DFT results

When BaSrHfNbO6 (space group F-43m) is calculated with r2SCAN meta-GGA, the cell volume per atom is 13.9 Å³/atom. We ran r2SCAN meta-GGA on Ti₆RhGa (space group F4₁32, cubic) and found that its cell volume per atom is 15.9 Å³/atom. When DyVO4 (I41/amd) is measured, the volume is 13.42 Å³/atom (diffraction). When scheelite DyVO₄ is calculated with r2SCAN meta-GGA, the cell volume per atom is 11.7 Å³/atom. When Li₂Ni₄O₅ (space group P-3m1, trigonal) is calculated with r2SCAN+U+rVV10, the cell volume per atom is 8.7 Å³/atom. We ran r2SCAN meta-GGA on Hf₂Po (space group C2/m, monoclinic) and found that its cell volume per atom is 27.5 Å³/atom. In the lab, YCo3B2 (P6/mmm) shows a volume of 11.01 Å³/atom (diffraction). We ran r2SCAN meta-GGA on YCo₃B₂ (space group P6/mmm, hexagonal) and found that its cell volume per atom is 10.7 Å³/atom. When ordered K₀.₅Na₁.₅Al₂Te₃ (space group C2/m, monoclinic) is calculated with r2SCAN meta-GGA, the cell volume per atom is 31.5 Å³/atom. When HfV₄O₆ (space group Pnma, orthorhombic) is calculated with r2SCAN+U, the cell volume per atom is 10.9 Å³/atom. When Ba₇H₁₂F₂ (space group P-6, hexagonal) is calculated with r2SCAN meta-GGA, the cell volume per atom is 18.2 Å³/atom. When Zr4Mn3Fe3Si2 (space group P-6m2) is calculated with r2SCAN meta-GGA, the cell volume per atom is 15.1 Å³/atom. When TiSn₄Ge₃O₁₂ (space group P-1, triclinic) is calculated with r2SCAN meta-GGA, the cell volume per atom is 15.6 Å³/atom. When NdCoGa (space group Pnma) is calculated with r2SCAN meta-GGA, the cell volume per atom is 19.4 Å³/atom.